{"formula": "chalcopyrite MgGeAs₂", "xc": "r²SCAN", "cell volume per atom [A^3/atom]": 24.7}
{"formula": "trigonal RbFeMo₂O₈", "sg": "No. 147", "xc": "r²SCAN+U+rVV10", "cell volume per atom [A^3/atom]": 16.1}
{"formula": "Ba2BiSbO6", "sg": "R-3", "xc": "r²SCAN", "cell volume per atom [A^3/atom]": 15.8, "expt.": "volume = 15.66 Å³/atom (diffraction)"}
{"formula": "chalcopyrite-type CuPN₂", "xc": "r²SCANh", "cell volume per atom [A^3/atom]": 9.5}
{"formula": "tetragonal Ga₃(NO₂)₄(NO₃)₁₆As", "sg": "No. 82", "xc": "HSE06+D3", "cell volume per atom [A^3/atom]": 13.3}
{"formula": "orthorhombic HoSeBr", "sg": "No. 59", "xc": "r²SCAN+D4", "cell volume per atom [A^3/atom]": 30.7}
{"formula": "triclinic NbSe₅", "sg": "No. 2", "xc": "r²SCAN+rVV10", "cell volume per atom [A^3/atom]": 25.0}
{"formula": "Zn5TeSe4", "sg": "I-4m2", "xc": "r²SCAN", "cell volume per atom [A^3/atom]": 23.8}
{"formula": "hexagonal Nb₃SeS₃", "sg": "No. 176", "xc": "r²SCAN+rVV10", "cell volume per atom [A^3/atom]": 20.3}
{"formula": "orthorhombic BaPbGeO₄", "sg": "No. 19", "xc": "HSE", "cell volume per atom [A^3/atom]": 17.6}
{"formula": "Hf2Se3S3", "sg": "Pm", "xc": "optB88-vdW", "cell volume per atom [A^3/atom]": 22.8}
{"formula": "hexagonal SrAl₅", "sg": "No. 191", "xc": "r²SCAN+rVV10", "cell volume per atom [A^3/atom]": 20.5}
{"formula": "trigonal Mg₂Al₂Te₂Se₃", "sg": "No. 164", "xc": "r²SCAN+rVV10", "cell volume per atom [A^3/atom]": 26.0}
{"formula": "orthorhombic Ru₆₃Ir", "sg": "No. 42", "xc": "r²SCAN", "cell volume per atom [A^3/atom]": 13.5}
{"formula": "monoclinic CuMnO₂", "sg": "No. 12", "xc": "r²SCANh", "cell volume per atom [A^3/atom]": 11.4, "expt.": "volume = 11.38 Å³/atom (diffraction)"}
{"formula": "B20 RuGe", "xc": "r²SCANh", "cell volume per atom [A^3/atom]": 14.1}